Simulation summary

alpha-cristobalite SiO2 (P41212) by PBEsol -> cell volume per atom 14.8 Å^3/atom [experiment: volume = 14.27 Å³/atom (296 K, diffraction)]